ScN [Fm-3m], -2% uniaxial strain along [111] / DFT-PBEsol / volume 11 Å³ per atom [observed: unstrained ScN (Fm-3m): volume = 10.94 Å³/atom (diffraction)]